DFT results

orthorhombic bismuth trifluoride, ε_biax = +1% in the (001) plane by GGA-PBEsol → lattice constant a 6.822 Å, lattice constant b 7.243 Å, lattice constant c 4.352 Å, density 8.216 g/cm³, mean distance to the nearest neighbour 2.356 Å, shortest distance from Bi to its first shell of neighbours 2.355 Å; vs measured: BiF3 (Pnma): a = 6.56, b = 7.017, c = 4.845 Å (powder XRD, on the paper's own axes); unstrained BiF3 (cubic, Fm-3m): density = 8.3 g/cm³ (298 K)
Ni2GeSi [P21/m], +1.2% biaxial strain in the (001) plane by DFT-LDA → density of states within about 0.2 eV of the Fermi level 0.263 states/eV per atom
orthorhombic ScB3N4 [Imm2] by PBE+D3(BJ) → volume 10.4 Å³/atom
tetragonal Ga2AlP3 [I-4m2], ε_biax = -1% in the (110) plane by GGA-PBEsol → lattice constant a 3.853 Å, lattice constant c 16.17 Å, density 3.589 g/cm³, mean distance to the nearest neighbour 2.350 Å, shortest distance from P to its first shell of neighbours 2.348 Å, longest distance from P to its first shell of neighbours 2.354 Å
Ag2GeS3 [Cc] by SevenNet-0 (machine-learned potential) → bulk modulus 43 GPa
orthorhombic Ti3Mo5N8 [Pmm2], uniaxial [001] strain of -1.5% by PET-MAD-S 1.6 (machine-learned potential) → volume 9.8 Å³/atom
orthorhombic FeMnLiNi [Pmmm] by PW91 → calculated band gap 0.00 eV
monoclinic IrPtGeSi [Pm] by PET-OMAD-S (machine-learned potential) → shear modulus (Hill average) 73.26 GPa, Young's modulus (Hill average) 194.1 GPa, Poisson's ratio (Hill average) 0.325, longitudinal speed of sound in a polycrystal 4.590 km/s, transverse speed of sound in a polycrystal 2.338 km/s, elastic Debye temperature 315.4 K